r2SCAN0 run on monoclinic K₃Ca₂SbO₆ (C2/m, no. 12) finished: net magnetization = 0.00 μ_B/atom
DFT-r2SCAN run on ZrNb3N4 (Pm-3m), (310) surface (remark: perhaps lowered by a distortion) finished: specific surface energy = 1.69 J/m2
DFT-r2SCAN run on hexagonal Nb₂PdAl₃(101̄0) (P6₃/mmc, no. 194) finished: E_vac − E_F = 4.07 eV
phonons alone in PBEsol, at 300 K run on monoclinic LaCdGa (C2/m, no. 12) finished: electron mean free path at 300 K = 5.0 nm
DFT-r2SCAN run on tetragonal Fe₄CoSi(001) (P4/mmm, no. 123) finished: specific surface energy = 2.26 J/m2
DFT-r2SCAN run on orthorhombic Sr₂Ga₂S₅ (Pbca, no. 61) finished: bulk modulus = 44 GPa
DFT-r2SCAN run on Ba (Im-3m) finished: formation energy from the elements = 0.00 eV per atom
DFT-r2SCAN run on tetragonal K₂BeSnTe₄ (I4̄2m, no. 121) finished: modulus of rigidity = 12 GPa, E-modulus = 31 GPa
DFT-r2SCAN run on rhombohedral Nd₂Y (R3̄m, no. 166) finished: density = 5.90 g/cm^3, decomposition energy ΔE_d (compound minus competing phases) = 16 meV atom⁻¹, D(E_F) = 1.10 per eV per atom
DFT-r2SCAN run on RhBe (Pm-3m) finished: net magnetization = 0.00 μ_B/atom
r2SCAN+rVV10, for the best-conducting or the mean polarisation run on monoclinic Bi₃PS₂ (C2/c, no. 15) (remark: above a zero of ε1 at 1.82 eV that is too damped to count) finished: lowest plasmon energy for the most conductive or the average polarisation = 17.51 eV
perturbation theory (r2SCAN) run on orthorhombic beryllium silicon nitride (Pna2₁, no. 33) finished: AMSET input high-frequency relative permittivity = 4.3
an independent-particle absorption spectrum (r2SCAN, shifted to G0W0's gap) run on monoclinic Zn₃Te₂Se (Cc, no. 9) finished: optical absorption edge taken at α = 1 μm⁻¹ = 2.54 eV, IPA birefringence Δn(0) in the static limit = 0.002, difference in optical absorption threshold between polarizations = 0.07 eV, static refractive index in the independent-particle approximation = 2.60, IPA optical dielectric constant = 6.77, calculated blueshift of the optical absorption onset from the electronic band gap = 0.06 eV
G0W0@r2SCAN (with r2SCAN's spin-orbit coupling added) run on monoclinic ZnSnSbP (Cc, no. 9) finished: smallest direct bandgap in single-shot GW (G₀W₀) with spin–orbit effects = 0.83 eV, smallest vertical gap minus band gap by single-shot GW including spin-orbit effects = 0.00 eV
DFT-r2SCAN run on Ta4NbB6 (Cmmm), (101) surface finished: specific surface energy = 3.10 J/m2
DFT-r2SCAN run on C15 HfNi2 (Fd-3m) finished: spin polarization P of the electric current (P < 0 for minority spin) = 0.00 %, smallest principal value of the plasma frequency tensor = 3.12 eV, free-carrier plasma frequency along the direction where it is highest = 3.12 eV, ρ × λ = 15.6 10⁻¹⁶ Ω m², ρ_0λ along the optimal transport axis = 15.6 10⁻¹⁶ Ω m², ρ_0λ along the worst transport axis = 15.6 10⁻¹⁶ Ω m²
DFT-HSE06 run on rhombohedral Bi₂SnTe₄ (R3̄m, no. 166) finished: calculated smallest direct gap = 0.65 eV
Meep, on r2SCAN run on orthorhombic TaCuSi (Pnma, no. 62) finished: ER of the wire-grid polarizer (WGP) at 365 nm = 32.3 dB, pass-axis transmittance of the wire grid at 365 nm = 64 %
DFT-r2SCAN run on monoclinic Ba₈In₈O₁₉ (Cm, no. 8) finished: bulk modulus = 96 GPa
DFT-HSE06 run on monoclinic KNdPdO₃ (C2/m, no. 12) finished: volume per atom = 15.7 Å^3/atom [observed: volume = 15.45 Å³/atom (294 K, diffraction)]
strained cells' stresses (r2SCAN) run on rhombohedral Ba₃W₂O₉ (R3̄c, no. 167) finished: longitudinal elastic constant c_l (input to AMSET) = 111 GPa
DFT-r2SCAN run on tetragonal Zr₄NiZn (P4/mcc, no. 124) finished: formation energy from the elements = -0.24 eV per atom
DFT-HSE06 run on tetragonal GeSe₂ (germanium diselenide) (I4̄2d, no. 122) finished: calculated smallest direct gap = 2.76 eV [observed: GeSe2 (P21/c): band gap = 2.5 eV (crystalline)]
Boltzmann equation in r2SCAN run on rhombohedral In₇Te₁₀ (R32, no. 155) finished: wave-like tunneling fraction of the lattice thermal conductivity at 300 K from the Boltzmann transport equation with r2SCAN = 11.00 %, r2SCAN Boltzmann-transport lattice thermal conductivity anisotropy (highest/lowest direction) at 300 K = 1.50, worst-direction phonon thermal conductivity k_ph at 300 K (Boltzmann transport, r2SCAN) = 0.59 W/(m K), average phonon linewidth-to-frequency ratio at 300 K from the Boltzmann transport equation with r2SCAN = 1.90 %, r2SCAN BTE lattice thermal conductivity at 300 K, averaged over x, y and z = 0.69 W/(m K), direction-averaged κ_L (r2SCAN, 300 K, 50 nm grains) = 0.3 W/(m K)
r2SCANh run on delafossite copper gallium oxide finished: net magnetization = 0.00 μ_B/atom
DFT-PBEsol run on ZrRhCu (Cmcm), (130) surface finished: E_vac − E_F = 4.08 eV
DFT-HSE06 run on monoclinic AgGaSeS (Cc, no. 9) finished: calculated smallest direct gap = 1.78 eV, density = 5.13 g/cm^3, decomposition energy ΔE_d (compound minus competing phases) = 4 meV atom⁻¹ [observed: AgGaSeS (alloy, I-42d): band gap = 2.33 eV (nanostructure, UV-vis absorption edge extrapolation)]
DFT-r2SCAN run on ThCoGe2 (Cmcm) finished: net magnetization = 0.00 μ_B/atom
DFT-r2SCAN run on orthorhombic RbAg₃Al₂(310) (Cmcm, no. 63) finished: specific surface energy = 0.70 J/m2
Boltzmann equation in r2SCAN run on CaMg3GeN4 (I41/a) finished: wave-like tunneling fraction of the lattice thermal conductivity at 300 K from the Boltzmann transport equation with r2SCAN = 20.31 %, r2SCAN Boltzmann-transport lattice thermal conductivity anisotropy (highest/lowest direction) at 300 K = 1.09, lowest directional κ_L at 300 K (r2SCAN) = 4.29 W/(m K), average phonon linewidth-to-frequency ratio at 300 K from the Boltzmann transport equation with r2SCAN = 1.65 %, r2SCAN BTE lattice thermal conductivity at 300 K, averaged over x, y and z = 4.54 W/(m K)
r2SCAN+rVV10 run on trigonal Sn₂Se₃ (tin sesquiselenide) (P3̄m1, no. 164) finished: density = 6.03 g/cm^3, decomposition energy ΔE_d (compound minus competing phases) = 24 meV atom⁻¹, cohesive energy E_c = 3.44 eV per atom, D(E_F) = 0.32 per eV per atom
Boltzmann equation in r2SCAN run on monoclinic NaVO₂F₂ (P2/c, no. 13), temperature: 300 finished: average lattice thermal conductivity at 300 K (r2SCAN) = 1.9 W/(m K), worst-direction phonon thermal conductivity k_ph at 300 K (Boltzmann transport, r2SCAN) = 1.33 W/(m K), r2SCAN Boltzmann-transport lattice thermal conductivity anisotropy (highest/lowest direction) at 300 K = 2.10, average phonon linewidth-to-frequency ratio at 300 K from the Boltzmann transport equation with r2SCAN = 4.40 %, wave-like tunneling fraction of the lattice thermal conductivity at 300 K from the Boltzmann transport equation with r2SCAN = 25.00 %